SiC (P-6m2) by non-SCC DFTB (tight binding) => average volume per atom 11.6 Å^3/atom [expt.: SiC (R3m): volume = 10.33 Å³/atom (diffraction)]
SiSe2 (I-42d) by DFT-LDA => average volume per atom 24.2 Å^3/atom [expt.: SiSe2 (Ibam): volume = 28.28 Å³/atom (diffraction)]
S2Sn (Pa-3, No. 205) by DFT-LDA => average volume per atom 20.4 Å^3/atom
CSi3 (R3m, No. 160) by GFN1-xTB (tight binding) => average volume per atom 16.3 Å^3/atom
Cu2S3SeSnZn (P1, No. 1), P1 order with 50% unlike pairs by SevenNet-l3i5+D3(BJ) (machine-learned potential) => average volume per atom 20.3 Å^3/atom
MgS (F-43m, No. 216) by GGA-PBEsol => average volume per atom 22.5 Å^3/atom [expt.: MgS (Fm-3m): volume = 17.61 Å³/atom (diffraction)]
GaInO3 (P63/mmc, No. 194) by r²SCAN => average volume per atom 11.6 Å^3/atom [expt.: volume = 11.42 Å³/atom (diffraction)]
Ge3Si7Sn4 (R3m, No. 160), at 4.5 GPa by GFN1-xTB (tight binding) => average volume per atom 23.9 Å^3/atom
wurtzite AlN, -0.75% uniaxial strain along [11-20] by MEAM (force field) => average volume per atom 10.4 Å^3/atom [expt.: unstrained AlN (P63mc): volume = 10.43 Å³/atom (diffraction)]
GaScTe3 (P3m1, No. 156) by r2SCAN+D3(BJ) => average volume per atom 31.9 Å^3/atom
HfZr2TiSi4 (Pmm2), at 9 GPa by r²SCAN (remark: doubtful: the cell's symmetry or starting geometry may have kept it from a lower structure) => average volume per atom 15.9 Å^3/atom
Ag2NiO6Se2 (R-3m, No. 166) by PBE+U => average volume per atom 13.7 Å^3/atom
VGeSi (Fdd2) by AM05 => average volume per atom 13.3 Å^3/atom
O9Pb3Ti2Zr (Pmm2, No. 25), +2% biaxial strain in the (100) plane by r²SCAN => average volume per atom 13.9 Å^3/atom
delafossite CuInO2 (R-3m, No. 166) by PET-OMat-S (machine-learned potential) => average volume per atom 14.2 Å^3/atom [expt.: volume = 13.60 Å³/atom (diffraction)]
CuInSe2 (P-4m2, No. 115), at 2 GPa by GGA-PBEsol => average volume per atom 23.4 Å^3/atom [expt.: CuInSe2 (I-42d) at ambient pressure: volume = 24.29 Å³/atom (diffraction)]
rock-salt MgO, at 5 GPa by r²SCAN => average volume per atom 9.0 Å^3/atom [expt.: MgO (Fm-3m) at ambient pressure: volume = 9.44 Å³/atom (diffraction)]
GaO4YZn (R3m, No. 160), -0.8% biaxial strain in the (10-10) plane by SevenNet-0 (machine-learned potential) => average volume per atom 12.7 Å^3/atom
Sn4S7Se (R3m) by BLYP => average volume per atom 27.4 Å^3/atom
ReS2Se2W (P-6m2, No. 187) by PBE+D3(BJ) => average volume per atom 18.2 Å^3/atom
InGaSb2 (P3m1), +1% uniaxial strain along [11-20] by GGA-PBEsol => average volume per atom 31.7 Å^3/atom
AsLi6O8P (P23, No. 195) by SevenNet-l3i5 (machine-learned potential) => average volume per atom 10.3 Å^3/atom
Ni6MoSi6 (P6/mmm) by r²SCAN => average volume per atom 11.6 Å^3/atom
Nb2O8TaV (Cmm2, No. 35), -0.5% biaxial strain in the (001) plane by GGA-PBEsol => average volume per atom 11.3 Å^3/atom